Task: estimate the DFT-PBEsol result for SrSc2HfO6 in Imm2 (at 4 GPa).
Answer: volume per atom 12.2 Å³/atom

Q: What does SevenNet-0 (machine-learned potential) give for Mn2FePt9 in P4/mmm?
A: The volume per atom is 15.1 Å³/atom.

Task: estimate the DFT-r2SCAN result for rock salt lead monotelluride in Fm-3m.
Answer: volume per atom 34.7 Å³/atom
In experiments on it, the volume is 33.36 Å³/atom (120 K, diffraction).

Task: estimate the MACE-MPA-0 (machine-learned potential) result for yttrium monoaluminate in C2/m.
Answer: volume per atom 12.1 Å³/atom
When YAlO3 (P63/mmc) is measured, the volume is 12.34 Å³/atom (diffraction).

Task: estimate the GFN1-xTB (tight binding) result for Sn7Si5 in Cm.
Answer: volume per atom 28.1 Å³/atom

Q: What does PET-OMat-S (machine-learned potential) give for YScGaN3 in Cm?
A: The volume per atom is 12.3 Å³/atom.

Q: What does DFT-r2SCAN give for rock salt calcium monosulfide (pressurized to 1 GPa)?
A: The volume per atom is 22.8 Å³/atom.
Experiment gives CaS (Fm-3m) at ambient pressure a volume of 23.03 Å³/atom (diffraction).

Q: What does PBE+D3(BJ) give for Ga2TeSe in R3m ((0001)-plane biaxial strain: -1%)?
A: The volume per atom is 26.8 Å³/atom.